Simulation summary

| Formula | Space group | System | lab value | Theory | Remark | Result |
|---|---|---|---|---|---|---|
| Be15Ta6Ni8 intermetallic | Fm-3m | - | - | PBE | - | formation energy -0.41 eV per atom |
| silver gold antimonide (Ag3Au3Sb2) | R3m | 8 GPa | - | PBEsol | - | change in volume -5.910 % |
| LiAg3H4F8 | R-3m | at 3 GPa | - | PBEsol | - | electron effective mass 0.59 electron masses |
| strontium hafnium titanium oxide (Sr2HfTiO6) | Amm2 | - | - | PBEsol | - | lowest optical phonon at the zone centre (negative if imaginary) 72.53 cm⁻¹ |
| Ba3Al2Sn2 | Immm | +1.6% biaxial strain in the (001) plane | unstrained Ba3Al2Sn2 (Immm): volume 35.41 Å³/atom (diffraction) | r²SCAN | - | volume 36.8 Å³ per atom |
| Hf6AlBSb | P-6 | on the lattice of Ti6AlBSb | - | LDA | - | calculated band gap 0.00 eV |
| PbSi4CGe4 | R3m | at 6 GPa | - | rev-vdW-DF2 | - | lattice constant a 3.448 Å; lattice constant c 55.50 Å; density 5.423 g/cm³; mean distance to the nearest neighbour 2.267 Å; shortest distance from Pb to its first shell of neighbours 2.480 Å; longest distance from Pb to its first shell of neighbours 2.480 Å |
| Li3Ag2MnF8 | Cm | - | - | PBE+U | - | largest spin moment on one atom 3.860 μB |
| hafnium niobium vanadium oxide (HfNb2VO8) | Cmmm | +0.8% uniaxial deformation along [001] | - | r²SCAN | doubtful: the average over energy may be far from the value at the Fermi level itself, and can even change the other way | density of states within about 0.4 eV of the Fermi level 0.198 states/eV per atom |
| Ga2Al2PAs3 | P-4m2 | - | - | PET-OMAD-S (machine-learned potential) | - | volume 22.2 Å³ per atom |
| hydrophilite (CaCl2) | - | - | volume 28.09 Å³/atom (diffraction) | r²SCAN | - | volume 28.1 Å³ per atom |
| AuInSn2 | P-3m1 | - | - | PET-OMAD-S (machine-learned potential) | - | lowest optical phonon at the zone centre (negative if imaginary) 57.32 cm⁻¹ |
| cubic Li3Sb | - | with the lattice vectors of Li3Bi | - | SCAN | doubtful: the result may have an error that comes from the set-up or the analysis | shear modulus (Hill average) 3.26 GPa; Young's modulus (Hill average) 9.40 GPa; elastic constant C11 46.21 GPa; elastic constant C12 18.05 GPa; elastic constant C44 0.39 GPa |
| Nb2Si3C5 | R3m | -1% uniaxial strain along [0001] | - | PBEsol | - | density of states within about 0.2 eV of the Fermi level 0.354 states/eV per atom; energy relative to the unstrained cell 1.200 meV/atom; uniaxial stress, positive in tension -3.263 GPa |
| fluorite-type ScH2 | - | (001) biaxial strain, ε = +2% | - | PBEsol | - | lowest optical phonon at the zone centre (negative if imaginary) 987.6 cm⁻¹ |
| MoFeCuMg | P4mm | on the lattice of MoFeCuIn | - | PBEsol | - | density of states within about 0.2 eV of the Fermi level 0.853 states/eV per atom; mean Fermi velocity 2.364 10⁵ m/s; spin polarisation near the Fermi level -19.18 %; largest spin moment on one atom 2.092 μB |